Calculated properties

crystal	space group	system	functional	result	experimental value
TiTa4Nb4	#139	-	r²SCAN	total magnetic moment per atom 0.00 Bohr magnetons per atom	-
BaSiF6	#166	-	r²SCAN	compression modulus 62 GPa	-
Hf3TiC4	#166	-	r²SCAN	E_f -1.03 eV per atom	-
BaNb7O9	#123	-	GGA-PBEsol	average volume per atom 12.7 A^3/atom	volume 12.86 Å³/atom (diffraction)
Ag2HgSiSe3S	#31	-	r2SCAN+rVV10	total magnetic moment per atom 0.00 Bohr magnetons per atom	-
Hf2NbIn	P4/mmm	-	r2SCAN+rVV10, from the optical spectrum	plasma frequency of the Drude term 4.61 eV	-
MnFe4Ga(10-2) surface	#2	-	r²SCAN	specific surface energy 2.05 J/m^2	-
SrMnBiF	P4/nmm	-	HSE	calculated electronic band gap 1.33 eV	-
LiPF6·3H2O	P63mc	(30-31) surface	r2SCAN+rVV10	specific surface energy 0.27 J/m^2	-
Ca5Al2	#72	-	r²SCAN	density 1.89 g/cm³; formation energy ΔEcp relative to the most competing phases 24 meV atom⁻¹; cohesive energy Ec 2.68 eV per atom; total density of states (TDOS) at EF 0.34 per eV per atom	-
Cu2ZnSnS4	I-4	-	strained cells' levels (r2SCAN, without spin-orbit coupling)	electron DP constant 5.1 eV	-
CaCo2Si2	#139	-	r²SCAN	blueshift of the highest-frequency Raman-active mode under 1% linear compression 13.3 cm^-1	-
K2PbO3	#36	-	r²SCAN	κL along a at 300 K (BTE, r2SCAN) 1.39 W/m-K; κph(300 K) parallel to b from the Peierls–Boltzmann equation at the r²SCAN level 1.21 W/m-K; c-axis lattice thermal conductivity at 300 K from the Boltzmann transport equation with r2SCAN 2.59 W/m-K; r2SCAN BTE mean free path Λ50 at 50% thermal conductivity accumulation at 300 K 9.5 nm; isotropic average of the lattice thermal conductivity tensor at 300 K without isotopic disorder (phonon Boltzmann equation, r2SCAN meta-GGA) 1.73 W/m-K; r2SCAN BTE 4ph share of heat-carrying phonon scattering at T = 300 K 14.8 %	-
LaCr3(BO3)4	#155	temperature: 300, mass of: La, mass: 45.0	Boltzmann equation in the hybrid HSE06, with La's mass set to 45	average fractional linewidth Γ/ω at T = 300 K from the HSE06 phonon BTE with a fictitious mass for one atomic species 0.90 %; κC/(κP + κC) at T = 300 K (phonon BTE, HSE06, mass substitution on one element) 4.00 %; relative contribution of four-phonon processes to the scattering of heat-carrying modes at 300 K, from the HSE06 Boltzmann transport equation with the atomic mass of one element modified 14.0 %; Λ50% of κL accumulation (300 K, BTE, HSE06, one element's mass changed) 35.6 nm	-
melilite-type Er2Be2SiO7(301) surface	-	-	r²SCAN	specific surface energy 1.62 J/m^2	-
Hf4MoN4	#87	-	r²SCAN	ratio of the second-largest to the largest principal plasma energy 1; solar absorptance of a flat surface 42 %; luminous transmittance in daylight (10 nm film) 25 %; plasmonic figure of merit −ε′/ε″ at 633 nm 0.01; reflectivity at 633 nm 57 %; difference in reflectivity between polarization directions at a wavelength of 633 nm 19 points	-
Mn2Fe3Al4(10-13) surface	#164	-	r²SCAN	WF 4.64 eV	-
RuNbO4	C2/m	no spin	r²SCAN	calculated electronic band gap 0.00 eV	-
PbPtTe(100) surface	#198	-	r²SCAN	specific surface energy 0.59 J/m^2	-
YMo2SbO9	#15	-	r2SCAN+rVV10	total magnetic moment per atom 0.00 Bohr magnetons per atom	-
Ba3LaO4	#12	-	r²SCAN	phonon-limited resistivity along the most conductive direction at 300 K 30.72 μΩ·cm	-
perovskite-type PrRh3B(221) surface	-	-	r²SCAN	WF 3.77 eV	-
V2PtC	#194	-	r²SCAN	E_f -0.64 eV per atom	-
BaSnSb2	#11	-	r2SCAN+rVV10	total magnetic moment per atom 0.00 Bohr magnetons per atom	-